Computed values

orthorhombic NaSr4SnSe3S in Pmmn / DFT-r2SCAN / mean atomic volume: 30 Å3/atom
V3AuC2 in R-3m / DFT-r2SCAN / mean atomic volume: 11 Å3/atom
orthorhombic Na2SiS3 in Cmc21 / DFT-r2SCAN / mean atomic volume: 24 Å3/atom
tetragonal LiB7As2P6 in P-42m / DFT-PBEsol / mean atomic volume: 13 Å3/atom
triclinic Fe12VO4(PO4)7 in P1 / r2SCAN+U / mean atomic volume: 12 Å3/atom
monoclinic MnIn18Ga17As35Se in Pm / r2SCAN+rVV10 / mean atomic volume: 25 Å3/atom
monoclinic ZnTi5Nb6O26 in P2/m / DFT-r2SCAN / mean atomic volume: 13 Å3/atom
cubic NiHfW3O12 in P213 / DFT-HSE06 / mean atomic volume: 19 Å3/atom
Mg4Fe8SiO4(SO4)7F8 in P1 / r2SCAN+U / mean atomic volume: 12 Å3/atom
trigonal Sr2Pd14C in P3m1, spin-restricted / DFT-r2SCAN / mean atomic volume: 16 Å3/atom
monoclinic AlIrTa2O8 in P2 / DFT-HSE06 / mean atomic volume: 11 Å3/atom
triclinic LiMgSn2Ta3WO16 in P1 / DFT-r2SCAN / mean atomic volume: 11 Å3/atom
GaAl3O6 in Cm / DFT-r2SCAN / mean atomic volume: 10 Å3/atom
BaLaMgSbO6 in Pc / DFT-r2SCAN / mean atomic volume: 13 Å3/atom
rhombohedral Tl8Ge5O14 in R-3c / DFT-r2SCAN / mean atomic volume: 20 Å3/atom
orthorhombic TmLu3Al8 in Pmmm / DFT-r2SCAN / mean atomic volume: 20 Å3/atom
orthorhombic CaSn in Cmcm / DFT-PBEsol / mean atomic volume: 29 Å3/atom
orthorhombic SrEr2Se4 in Pnma / r2SCAN+rVV10 / mean atomic volume: 27 Å3/atom
hexagonal CoRu7 in P-6m2 / DFT-r2SCAN / mean atomic volume: 13 Å3/atom
AgAlGeS4 in Pc / DFT-HSE06 / mean atomic volume: 23 Å3/atom
B20 OsSi / r2SCANh / mean atomic volume: 13 Å3/atom; vs observed: volume 13.22 Å³/atom (diffraction)
cubic Cu3OCl in P213 / r2SCAN+rVV10 / mean atomic volume: 15 Å3/atom
rhombohedral LaCdON in R-3m / DFT-r2SCAN / mean atomic volume: 16 Å3/atom
tetragonal V2O5 in P42/m / r2SCAN+D4 / mean atomic volume: 12 Å3/atom; vs observed: V2O5 (Pmmn): volume 12.91 Å³/atom (diffraction)
monoclinic CuAu5In in P21/m / DFT-r2SCAN / mean atomic volume: 17 Å3/atom
monoclinic Y3C in C2/m / r2SCAN+D4 / mean atomic volume: 26 Å3/atom
orthorhombic MnVW6Se16 in Amm2 / r2SCAN+rVV10 / mean atomic volume: 21 Å3/atom
Co9GeSi2 in Pmmn / DFT-r2SCAN / mean atomic volume: 11 Å3/atom
Rb2CaZrO4 in Pbcm / r2SCAN+rVV10 / mean atomic volume: 16 Å3/atom
Sc3Hf4NbN8 in P4/mmm / DFT (LDA) / mean atomic volume: 11 Å3/atom
tetragonal Mg3Rh6Ga2Bi in I4/mmm / DFT-r2SCAN / mean atomic volume: 16 Å3/atom
monoclinic Hf24Ti7OsO64 in Cm / DFT-r2SCAN / mean atomic volume: 11 Å3/atom